Simulation summary

ordered ZrTe0.5Se0.5 [P2_1/c], 2/2 superlattice by GGA-PBEsol => DOS near EF (about ±0.4 eV) 0.447 states/eV per atom
HfGeN2O [I4mm] by HSE => average volume per atom 15.1 Å³/atom
Pd6CuAuIn2 [P-1], 2/2 superlattice by r²SCAN => mean bond length at the Au site for 12-fold coordination 2.845 angstrom
Ni4CuAu [P-3m1], 1 + 1 superlattice by GGA-PBEsol => mass per unit volume 11.48 g/cm3, mean nearest-neighbour distance 2.455 angstrom, length of lattice vector a 2.598 angstrom, cell length c 12.25 angstrom, mean bond length at the Cu site for 12-fold coordination 2.541 angstrom, mean bond length at the Au site for 12-fold coordination 2.654 angstrom
NiAuCuIn [P4_2/mmc] by mBEEF (remark: doubtful: it includes the strain energy of another functional's geometry) => enthalpy of formation -0.12 eV atom⁻¹
ZrTiMn2Co2 [P-4m2], 2/2 superlattice by r²SCAN (remark: doubtful) => enthalpy of formation -0.22 eV atom⁻¹
LuScMn2Ru2Si2Ge2 [C222], 1/1 superlattice by optPBE-vdW => magnetic moment 0.55 μB/atom
In2Ga2AsPSb2 [P2], 1/1 superlattice by GGA-PBEsol => average volume per atom 27.6 Å³/atom
B1 ZnO by GGA-PBEsol => longitudinal acoustic velocity (polycrystalline average) 6.365 km/s, transverse elastic wave velocity in the polycrystal 3.169 km/s, Debye temperature (elastic) 496.4 K [measured: ZnO (P63mc): transverse speed of sound = 2.945 km/s (300 K), Debye temperature = 414 K (calorimetric, T→0 limit from published cryogenic heat capacities); ZnO (hexagonal, point group 6mm, P63mc): longitudinal speed of sound = 6400 m/s (single crystal, extensional mode)]
Sr2AlInBi4 [Pmma], 2/2 superlattice by HISS+SOC => average volume per atom 30.7 Å³/atom
LaTaO4 [P2/c] by r²SCAN (remark: doubtful: it includes the strain energy of another functional's geometry) => enthalpy of formation -3.56 eV atom⁻¹
Sc2C3N6 [C2/m] by PET-OMAD-S (machine-learned potential) => enthalpy of formation -0.76 eV atom⁻¹
AuZn3 [I4/mmm] by PBEsol+D3 => DOS near EF (about ±0.4 eV) 0.245 states/eV per atom
CrMoP2 [P-6m2], 4/4 superlattice by MACE-MPA-0 (machine-learned potential) => enthalpy of formation -0.56 eV atom⁻¹
CoCuAuNi2 [P4mm], 1/1 superlattice by r²SCAN => average volume per atom 12.2 Å³/atom
Sc3CuPt [P2/m], 1/1 superlattice by HSE => computed bandgap energy 0.00 eV